Formula; Symmetry; System; Functional; Volume [Å³/atom]; experimental value
rhombohedral ScInGa2O6; R3; -; PBEsol; 11.1; -
trigonal HfTaMoC3; P-3m1; P-3m1-type order, 0% pairs of dissimilar atoms; MACE-MPA-0 (machine-learned potential); 11.4; -
hexagonal MgSn3; P6_3/mmc; -; r2SCAN+SOC; 25.4; -
orthorhombic AgNO2; Imm2; -; optB88-vdW; 13.4; volume 14.10 Å³/atom (diffraction)
monoclinic TaWMo2; P2/m; -; PET-OMAD-S (machine-learned potential); 15.9; -
tetragonal ScInN2; P4/mmm; -; PBEsol; 11.9; -
orthorhombic HfSi2O6; C222; pressure: 2 GPa; r2SCAN+SOC; 16.5; -
monoclinic Cs3Bi7Se12; Cm; +2% axial strain in the [100] direction; PET-OMat-S+D3(BJ) (machine-learned potential); 33.1; unstrained Cs3Bi7Se12 (Cm): volume 33.29 Å³/atom (293 K, diffraction)
monoclinic Hf2ZrTiO8; P2; under biaxial strain of +2% in the (001) plane; PET-MAD-S 1.6 (machine-learned potential); 13.6; -
B2 YRh; Pm-3m; -; optB86b-vdW; 19.7; volume 19.77 Å³/atom (diffraction)
HgZn2SSe2; Imm2; -; MACE-MPA-0 (machine-learned potential); 24.7; -
orthorhombic SiGe; Pmma; -; MACE-MPA-0 (machine-learned potential); 21.7; -